Simulation summary

When HfZrNbTe6 (P3m1) ((0001)-plane biaxial strain: -0.8%) is calculated with r²SCAN+rVV10 (remark: without LO-TO splitting), the top zone-centre optical mode is 242 cm⁻¹. When Rb2CN2 (C2/m) is calculated with DFT-HSE06, the calculated band-gap energy is 4.08 eV. We ran DFT-PBEsol on RbSbCl3F (P1) and found that its G_Hill is 3.49 GPa, its Hill Young's modulus EH is 9.47 GPa, its isotropic Poisson ratio (VRH) is 0.357, its aggregate compressional wave velocity VP is 2.279 km s⁻¹ and its isotropic aggregate VS is 1.075 km s⁻¹. We ran MS2 on ZrFe2Ga (Fm-3m) (lattice parameters set to TiFe2Ga values) and found that its density of states N(E) averaged over approximately EF ± 0.2 eV is 1.012 states/eV per atom, its mean carrier speed at the Fermi energy is 2.357 10⁵ m/s, its spin polarisation in the vicinity of the Fermi level is -51.01 % and its maximum site-projected spin moment is 0.329 μ_B. When NiAlGe (F-43m) is calculated with HSEsol, the calculated band-gap energy is 0.00 eV. When SrCaSb4 (P-1) ((001)-plane biaxial strain: -0.5%) is calculated with DFT-PBEsol, the lowest ω_opt(Γ) (< 0 if imaginary) is 40.56 cm⁻¹. We ran DFT-PBEsol on Si3GeN4 (Pm) and found that its atomic volume is 13.0 Å³ per atom. We ran DFT-PBEsol on Ba4AsP11 (P1) and found that its εs is 17.8. When ZrTi2AlB (P4/mmm) is calculated with HSEsol, the bulk elastic modulus is 142 GPa. We ran DFT-PBEsol on CeCo2P2 (I4/mmm) (remark: doubtful) and found that its lattice parameter along the a axis is 3.834 Å, its unit cell dimension c is 9.414 Å, its mass per unit volume is 7.676 g/cm³ and its mean distance to the closest neighbouring atom is 2.381 Å. In the lab, it shows a = 3.893 Å (300 K, neutron powder diffraction). When LaAg5 (F-43m) is calculated with DFT-r2SCAN (remark: doubtful), the free-carrier plasma energy averaged over all directions is 2.717 eV. We ran AM05 on YGeNO2 (Imma) and found that its calculated band-gap energy is 1.72 eV.